{"formula": "Ca2SrSe3", "sg": "#164", "xc": "LDA", "enthalpy of formation [eV/atom]": -2.20}
{"formula": "PtMnH6", "sg": "#148", "xc": "GGA-PBEsol", "enthalpy of formation [eV/atom]": 0.08}
{"formula": "BiSb3S4Se2", "sg": "#8", "xc": "HSE06+D3(BJ)", "enthalpy of formation [eV/atom]": -0.35}
{"formula": "GaNaGe", "sg": "#194", "xc": "r²SCAN", "enthalpy of formation [eV/atom]": -0.22}
{"formula": "Fe2Na2OS2", "sg": "#139", "xc": "WC", "enthalpy of formation [eV/atom]": -0.93}
{"formula": "TlNbO3", "sg": "R3m", "xc": "r2SCAN+D3(BJ)", "enthalpy of formation [eV/atom]": -2.28}
{"formula": "TiNbMo3", "sg": "R3m", "xc": "MACE-MPA-0 (machine-learned potential)", "enthalpy of formation [eV/atom]": -0.14}
{"formula": "Au2CaSi2", "sg": "#139", "xc": "r2SCAN+SOC", "enthalpy of formation [eV/atom]": -0.53}
{"formula": "RbAlSi", "sg": "P-6m2", "xc": "optB88-vdW", "enthalpy of formation [eV/atom]": -0.17}
{"formula": "K3AgO2", "sg": "Ibam", "xc": "r²SCAN", "enthalpy of formation [eV/atom]": -1.05}
{"formula": "LiAu3", "sg": "#123", "xc": "BEEF-vdW", "enthalpy of formation [eV/atom]": -0.27}
{"formula": "ZnIn4As4Se", "sg": "R3m", "xc": "r²SCAN", "enthalpy of formation [eV/atom]": -0.45}
{"formula": "zinc tin phosphide", "sg": "#160", "xc": "AM05", "remark": "doubtful: it includes the strain energy of another functional's geometry", "enthalpy of formation [eV/atom]": -0.13, "measured": "ZnSnP2 (I-42d): formation enthalpy -86.6 kJ/mol"}
{"formula": "InOsOCl4", "sg": "#12", "xc": "r2SCAN+rVV10", "enthalpy of formation [eV/atom]": -0.97}
{"formula": "Ge2BiSbSe5", "sg": "#160", "xc": "LDA", "enthalpy of formation [eV/atom]": -0.22}
{"formula": "GaZnAsS", "sg": "#160", "xc": "GGA-PBEsol", "enthalpy of formation [eV/atom]": -0.53}
{"formula": "ordered BaCa4Zn0.5Cd0.5", "sg": "#139", "xc": "GGA-PBEsol", "enthalpy of formation [eV/atom]": -0.07}
{"formula": "Ag5CuPt2", "sg": "#139", "xc": "GGA-PBEsol", "enthalpy of formation [eV/atom]": 0.03}
{"formula": "ordered In0.6Ga0.2Al0.2As", "sg": "#44", "xc": "PET-OMAD-S (machine-learned potential)", "enthalpy of formation [eV/atom]": -0.25}
{"formula": "Zr2Si3", "sg": "#43", "xc": "GGA-PBEsol", "enthalpy of formation [eV/atom]": -0.73}
{"formula": "In4Te3S", "sg": "Pm", "xc": "GGA-PBEsol", "enthalpy of formation [eV/atom]": -0.31}
{"formula": "Sn2SiGe5", "sg": "Cm", "xc": "GGA-PBEsol", "enthalpy of formation [eV/atom]": 0.08}
{"formula": "BaSr2O3", "sg": "Cmcm", "xc": "mBEEF", "enthalpy of formation [eV/atom]": -2.84}
{"formula": "ErPtBi", "sg": "F-43m", "xc": "PET-OMat-S (machine-learned potential)", "enthalpy of formation [eV/atom]": -1.00}
{"formula": "SnAlSe2", "sg": "#140", "xc": "GGA-PBEsol", "enthalpy of formation [eV/atom]": -0.59}
{"formula": "titanium monosilicide", "sg": "#123", "xc": "PET-OMAD-S (machine-learned potential)", "enthalpy of formation [eV/atom]": -0.05, "measured": "TiSi (Pnma): formation enthalpy -145 kJ/mol (direct reaction calorimetry)"}
{"formula": "Ba2SiO4", "sg": "I4/mmm", "xc": "RPA@r2SCAN", "enthalpy of formation [eV/atom]": -2.96, "measured": "Ba2SiO4 (orthorhombic, Pnma): formation enthalpy -2272.3 kJ/mol, or -3.3644 eV/atom (298 K)"}
{"formula": "MgTi2Mo", "sg": "P4/mmm", "xc": "SevenNet-0 (machine-learned potential)", "remark": "doubtful: it relaxed to a cell whose proportions differ from the given one's by over 8%", "enthalpy of formation [eV/atom]": -0.14}
{"formula": "ordered Ga0.5In0.5S0.5Se0.5", "sg": "#160", "xc": "r²SCAN", "remark": "doubtful: the cell's symmetry or starting geometry may have kept it from a lower structure", "enthalpy of formation [eV/atom]": -0.47}
{"formula": "KLiBe2As2", "sg": "P-3m1", "xc": "r²SCAN", "enthalpy of formation [eV/atom]": -0.56}
{"formula": "AuAg2Y2Ca", "sg": "#107", "xc": "LDA", "enthalpy of formation [eV/atom]": -0.56}
{"formula": "Ti5Cu", "sg": "Cmmm", "xc": "HSE", "enthalpy of formation [eV/atom]": 0.09}